DFT results

A neutral In vacancy in AlInO3 (space group R32) (40-atom cell, from the pure elements) was studied in DFT-r2SCAN (remark: doubtful: it includes the strain energy of another functional's geometry), where its E_form equals 7.82 eV.
orthorhombic LaPt2GeSi(010) surface (space group Pmm2) (slab thickness = 10.8 Å) was studied in DFT-PBEsol, where its WF equals 4.08 eV.
Within EAM (force field), trigonal Ag2CuAl(11-20) surface (space group P3m1) (slab thickness = 7.1 Å) is found to have a surface energy per unit area of 1.21 J m-2.
Boron substituting for silicon in orthorhombic ordered Ge0.875Si0.125 (space group Amm2) (site fraction 1/4) was studied in PET-MAD-S 1.6 (machine-learned potential), where its substitutional energy equals 0.68 eV.
Al2O3 (space group R-3) was studied in HSE06@PBE, where its calculated min. direct gap equals 7.762 eV. Measurements on Al2O3 (α, R-3c) find a band gap of 8.8 eV (direct).
Within PBE0@PBE, trigonal barium antimonate (space group P-31m) is found to have a calculated min. direct gap of 5.319 eV.
M'-type yttrium tantalate(010) surface (slab thickness = 10.8 Å) was studied in HSE06@PBE, where its EA equals 2.78 eV.
hexagonal ordered Hf0.5Ti0.5N(11-20) surface (space group P-6m2) (slab thickness = 6.1 Å) was studied in DFT-PBEsol, where its density of states N(E) averaged over approximately EF ± 0.2 eV equals 0.649 states/eV per atom.
The (11-20) surface of CuPt-ordered Ga2PAs (space group R3m) (3.9 Å film) was studied in DFT (LDA), where its calculated min. direct gap equals 1.844 eV. When GaP0.5As0.5 (alloy, F-43m) is measured, the smallest direct gap is 2.04 eV (polycrystal, 1e+17 carriers per cm³, 300 K, electroreflectance).
TaNb2N3 (space group P-62m) was studied in SCAN, where its calculated band gap equals 0.00 eV.
Within SevenNet-0+D3(BJ) (machine-learned potential), a neutral zinc-site vacancy in trigonal ordered Mg0.5Zn0.5O (space group P3m1) (relative to the pure elements, supercell of 36 atoms) is found to have an E_form of 5.55 eV.
Within DFT-r2SCAN, orthorhombic VCrAs2 (space group Pmc2_1) is found to have a density of states N(E) averaged over approximately EF ± 0.2 eV of 0.750 states/eV per atom.
Cu substituting for Co (site 1 of 2) in IrCo2NiAl4 (space group Pmmm) (12.5% Cu) was studied in DFT-PBEsol, where its lattice constant a equals 2.900 Å, its unit-cell edge length b equals 5.757 Å, its c lattice constant equals 5.787 Å, its doped-site bond distance d_avg, averaged over the 8 nearest neighbours equals 2.475 Å and its lattice volume change on a per-atom basis equals 0.785 %.
cotunnite-type tin(II) chloride was studied in rev-vdW-DF2, where its lattice constant a equals 7.713 Å, its unit-cell edge length b equals 4.385 Å and its c lattice constant equals 9.198 Å. Measurements on it find a = 7.793, b = 4.43, c = 9.207 Å (diffraction, on the paper's own axes).
A neutral Sb-on-Al antisite (next to 3 As and 1 Sb) in In4Al2As3Sb3 (space group P1) (24-atom cell, from the pure elements) was studied in PBE+D3(BJ) (remark: doubtful: it includes the strain energy of another functional's geometry), where its E_form equals 1.30 eV.
Within DFT-r2SCAN, trigonal ordered W0.5Mo0.5N (space group P3m1) is found to have a lattice constant a of 2.921 Å and a c lattice constant of 6.330 Å.
A neutral germanium-site vacancy in orthorhombic ordered Sn0.5Ge0.5O2 (space group Pnc2) (relative to the pure elements, supercell of 24 atoms) was studied in MACE-MPA-0 (machine-learned potential), where its E_form equals 10.64 eV.
Within DFT (LDA), beta-NaFeO2-type lithium gallium sulfide (remark: doubtful: it includes the strain energy of another functional's geometry) is found to have an E_form of -1.12 eV atom⁻¹.
Within r2SCAN+D3(BJ), monoclinic silicon carbide (space group C2/m) is found to have an E_form of 0.20 eV atom⁻¹. When SiC (phase not stated) is measured, the formation enthalpy is -66.2 kJ/mol, or -0.343 eV/atom (298 K).
Within DFT-r2SCAN, a neutral native silicon interstitial in orthorhombic ordered Ge0.625Si0.375 (space group Pmm2) (32 atoms per supercell) is found to have a calculated largest energy gap near the Fermi level of 0.644 eV and a calculated highest occupied to lowest unoccupied eigenvalue gap of 0.000 eV.
An ultrathin sheet of alpha-germanium monoselenide (space group Pnma) (4 monolayers) was studied in PBE0@PBE, where its calculated min. direct gap equals 1.976 eV. When GeSe (Pnma) is measured, the smallest direct gap is 1.52 eV (nanostructure, 4 layers, diffuse reflectance).
Within DFT-PBEsol, neutral gallium on the indium site (site 2 of 2) in rhombohedral Sc2In2GaN5 (space group R3m) (relative to the pure elements, supercell of 30 atoms) is found to have an E_form of -0.49 eV.
monoclinic Sc3Al2InN6 (space group Cm) was studied in SevenNet-0 (machine-learned potential), where its S-wave velocity of the polycrystalline material equals 4.709 km/s and its Debye characteristic temperature from elastic data equals 707.6 K.
orthorhombic Ti2Ni2GePt (space group Pmn2_1) was studied in SevenNet-l3i5 (machine-learned potential) (remark: doubtful: it relaxed to a cell whose proportions differ from the given one's by over 8%), where its arithmetic mean of the Voigt and Reuss shear moduli equals 32.53 GPa, its isotropic Young's modulus in the Voigt–Reuss–Hill (VRH) scheme equals 91.18 GPa, its highest Γ-point phonon frequency of the simulation cell equals 273.8 cm-1, its Hill-averaged Poisson ratio equals 0.401, its longitudinal wave velocity of the polycrystalline aggregate equals 4.607 km/s and its S-wave velocity of the polycrystalline material equals 1.871 km/s.